Calculated properties

Calculations on natrotantite (Na2Ta4O11) with B3LYP yield a calculated band-gap energy of 5.27 eV. Measurements on Na2Ta4O11 (R-3c) find a band gap of 4.3 eV (powder).
Calculations on romarchite (stannous oxide) with SCAN yield a calculated band-gap energy of 0.21 eV. In experiments on it, the band gap is 0.7 eV (indirect, optical absorption).